Calculated properties

KF [Fm-3m] by PET-MAD-S 1.6 (machine-learned potential) -> atomic volume 18.8 A^3/atom; vs experimental value: volume = 19.11 Å³/atom (diffraction)